Calculated properties

Within DFT-PBE, AgSbHf2O6 (space group R3) (remark: doubtful: the result may have an error that comes from the set-up or the analysis) is found to have an average distance from the Hf site to its first coordination shell of 2.070 Å.

face-centered cubic Pd was studied in DFT-PBE, where its average volume per atom equals 15.5 A^3/atom. Experimentally, it has a volume of 14.75 Å³/atom (diffraction).

CsRbGe2Br6 (space group Pm) was studied in PET-OMAD-S (machine-learned potential), where its E$_f$ equals -1.19 eV per atom.

Au$_4$BaBi$_4$Hf$_2$Sr (space group R3m, No. 160) was studied in PET-OMat-S (machine-learned potential) (remark: without LO-TO splitting), where its highest phonon wavenumber at q = 0 (without LO–TO splitting) equals 123 cm-1.

Within optB88-vdW, zirconium niobium nitride (ZrNbN$_2$) (space group P-6m2, No. 187) ((0001)-plane biaxial strain: +1%) is found to have a DOS near E$_F$ (about ±0.2 eV) of 0.426 states/eV per atom, a mean Fermi velocity ⟨v$_F$⟩ of 3.990 10⁵ m/s, a strain energy of 4.396 meV atom⁻¹ and a mean biaxial stress (tension positive) of 5.764 GPa.

Within DFT-PBE, intermetallic InAl$_2$ (space group I4/mmm, No. 139) (at 12 GPa) (remark: doubtful) is found to have a mean Fermi velocity ⟨v$_F$⟩ of 11.76 10⁵ m/s.

Within DFT-PBE, alpha-GaLiO$_2$ is found to have an average volume per atom of 9.1 A^3/atom. Experiment gives GaLiO2 (Pna21) a volume of 10.75 Å³/atom (diffraction).

Within DFT-PBE, a 2D sheet of MoSSe is found to have a softest optical mode frequency at q = 0 (negative if unstable) of 149.0 cm-1.

HfN$_5$NbTi$_2$Zr (space group Imm2, No. 44) (+1% [010] uniaxial strain) was studied in DFT-r2SCAN, where its d$_{max}$ from Hf to its first coordination shell equals 2.247 Å and its average transverse strain equals -0.169 %.

Within GW (G0W0 from PBE), lanthanum yttrium aluminum oxide (LaYAl$_2$O$_6$) (space group Imm2, No. 44) is found to have a computed energy gap of 6.08 eV.

Within DFT-PBE, ruthenium selenide (RuSe$_2$) (space group Pnnm, No. 58) is found to have a softest optical mode frequency at q = 0 (negative if unstable) of 122.9 cm-1.

intermetallic PtPd$_2$ (space group P-3m1, No. 164) was studied in DFT-PBEsol, where its DOS near E$_F$ (about ±0.2 eV) equals 2.040 states/eV per atom and its mean Fermi velocity ⟨v$_F$⟩ equals 2.942 10⁵ m/s.

Within GW (G0W0 from PBE), lithium calcium nitride (LiCaN) (space group Pnma, No. 62) ((001)-plane biaxial strain: +2%) is found to have a computed E$_g$^dir of 2.009 eV.

hafnium tantalum nickel silicide (Hf$_2$TaNi$_2$Si$_3$) (space group Cm, No. 8) ((001)-plane biaxial strain: -2.4%) was studied in SevenNet-0 (machine-learned potential), where its strain energy equals 13.37 meV atom⁻¹ and its mean biaxial stress (tension positive) equals -5.914 GPa.

Within PW91, tin tungsten oxide (SnW$_2$O$_8$) (space group Cmmm, No. 65) is found to have a DOS near E$_F$ (about ±0.4 eV) of 0.157 states/eV per atom.

hexagonal InNi$_2$ was studied in DFT-PBEsol, where its average volume per atom equals 13.8 A^3/atom. In experiments on InNi2 (P63/mmc), the volume is 12.97 Å³/atom (diffraction).

Within HSE06@PBE, a 2D sheet of ordered W$_{0.5}$Mo$_{0.5}$S$_2$ (under an in-plane biaxial strain of +1%) is found to have an EA of 3.89 eV.

lithium bismuth chloride (LiBiCl$_6$) (space group R-3, No. 148) (-1% [0001] uniaxial strain) was studied in HSE06+D3(BJ), where its computed energy gap equals 1.76 eV.

Within HSE06@PBE, N$_2$SiZn (space group P3m1, No. 156) (-1% [0001] uniaxial strain) is found to have a computed E$_g$^dir of 2.259 eV.

Within LAK, calcium mercury antimonide (Ca$_2$HgSb) (space group Fm-3m, No. 225) ((111)-plane biaxial strain: +3%) is found to have a DOS near E$_F$ (about ±0.2 eV) of 0.745 states/eV per atom and a mean Fermi velocity ⟨v$_F$⟩ of 5.645 10⁵ m/s.

intermetallic NiCu$_2$ (space group Fm-3m, No. 225) was studied in DFT-PBE, where its average volume per atom equals 13.9 A^3/atom.

zinc gallium aluminum oxide (Zn$_2$GaAl$_3$O$_8$) (space group Cm, No. 8) was studied in SevenNet-0 (machine-learned potential), where its B$_0$ equals 176 GPa.

Within DFT-PBEsol, hafnium vanadium nitride (Hf$_2$VN$_3$) (space group P2/m, No. 10) ((001)-plane biaxial strain: -2.4%) is found to have a lattice parameter a of 5.272 Å, a b of 3.033 Å, a lattice constant c of 7.728 Å, a D$_{calc}$ of 12.09 g cm⁻³, a ⟨d$_{NN}$⟩ of 2.128 Å and a distance from hafnium to the closest atom in its first coordination shell of 2.108 Å.

Bi$_3$Br$_2$Ca$_6$Cl (space group P31m, No. 157) was studied in DFT-r2SCAN, where its E$_f$ equals -1.54 eV per atom.